Simulation summary

## CuPtSr$_2$ in R3m, fixed Sr$_2$NiCu cell
PBEsol+SOC results
density of states within about 0.2 eV of the Fermi level: 0.738 states/eV per atom

## ordered Cd$_{0.25}$Hg$_{0.75}$S$_{0.25}$Te$_{0.75}$ in Amm2
DFT-r2SCAN results
energy of formation: -0.29 eV per atom

## copper stannate in Pnma
DFT-HSE06 results
volume: 11.0 Å³ per atom

## ordered CoNiAs$_{0.75}$P$_{0.25}$ in I4mm
vdW-DF2 results
volume: 13.4 Å³ per atom

## Zr2GaP in R-3m
DFT-r2SCAN results
volume: 19.4 Å³ per atom

## CuAg3 in P-6m2
DFT-PBEsol results
elastic constant C33: 202.9 GPa
elastic constant C44: 33.13 GPa
Drude plasma energy (mean over directions): 8.712 eV
Drude plasma energy (in the basal plane): 8.735 eV
Drude plasma energy (along c): 8.665 eV
resistivity times mean free path, ρλ (mean over directions): 8.111 10⁻¹⁶ Ω m²

## B19 RhMo, -1.2% [010] uniaxial strain
DFT-r2SCAN results
remark: without LO-TO splitting
top optical phonon: 218 cm⁻¹

## ordered InAs$_{0.25}$P$_{0.25}$Sb$_{0.5}$ in I$\bar{4}$, +2% [001] uniaxial strain
DFT (LDA) results
energy relative to the unstrained cell: 1.584 meV/atom
uniaxial stress, positive in tension: 0.914 GPa

## Nb$_4$TiTaSi$_4$ in P4/m
LDA (VWN) results
computed band gap: 0.00 eV

## cubic perovskite sodium tantalate
DFT (LDA) results
computed smallest direct gap: 2.942 eV
experiment: NaTaO3 (orthorhombic perovskite, Pnma): band gap = 4.0 eV

## PtLaAs in I4$_1$md, under biaxial strain of +3% in the (110) plane
SevenNet-0 (machine-learned potential) results
lowest optical phonon at the zone centre (negative if imaginary): 39.56 cm⁻¹

## ordered In$_{0.4}$Al$_{0.6}$As in I$\bar{4}$m2, under an applied pressure of 3 GPa
DFT-HSE06 results
change in volume: -3.947 %

## ordered Cu$_5$Sn$_{0.5}$Ge$_{0.5}$ in C2/m, under an applied pressure of 6 GPa
r²SCAN+D3(BJ)-ATM results
volume: 12.0 Å³ per atom

## Ni3Pd in I4/mmm, on the lattice of Pt3Pd
DFT-HSE06 results
net moment: 0.85 μB per atom
experiment: unstrained Ni0.75Pd0.25 (alloy, Fm-3m): saturation moment per atom = 0.59 μB

## CuAuYMg in F$\bar{4}$3m
LAK results
density of states within about 0.2 eV of the Fermi level: 0.592 states/eV per atom
mean Fermi velocity: 6.169 10⁵ m/s

## NaSr2InI2Br4 in P1, at 1 GPa
BEEF-vdW results
computed band gap: 3.41 eV

## Al$_3$P$_2$As in C222, under an applied pressure of 1.5 GPa
GFN1-xTB (tight binding) results
volume: 21.0 Å³ per atom

## L12 titanium trialuminide in Pm$\bar{3}$m, -0.5% [110] uniaxial strain
PBEsol+DMFT results
largest lasting moment of a d shell in the paramagnet: 0.177 μB
largest instantaneous moment of a d shell: 1.656 μB
mass enhancement of the quasiparticles: 1.131

## Ni$_4$CoFeMn$_6$ in I4/mmm
AM05 results
density of states within about 0.4 eV of the Fermi level: 0.984 states/eV per atom
spin polarisation near the Fermi level: 11.63 %
largest spin moment on one atom: 3.336 μB

## cubic dizirconium carbide
DFT-r2SCAN results
resistivity at 300 K: 20.7 μΩ cm

## Cd$_3$S$_2$Te in I$\bar{4}$m2
SevenNet-l3i5+D3(BJ) (machine-learned potential) results
highest zone-centre vibration of the computed cell: 273.6 cm⁻¹

## MgCaS$_2$ in P4/mmm
HSE06+BSE results
refractive index at 589 nm with excitons: 2.550

## Dy2AsO2 in I4/mmm, on the lattice of Sc2AsO2
DFT-r2SCAN results
density of states within about 0.2 eV of the Fermi level: 0.493 states/eV per atom
spin polarisation near the Fermi level: -69.37 %
largest spin moment on one atom: 4.876 μB

## AlMg$_2$LiSe$_4$ in I$\bar{4}$
PET-MAD-S 1.6 (machine-learned potential) results
bulk modulus: 44 GPa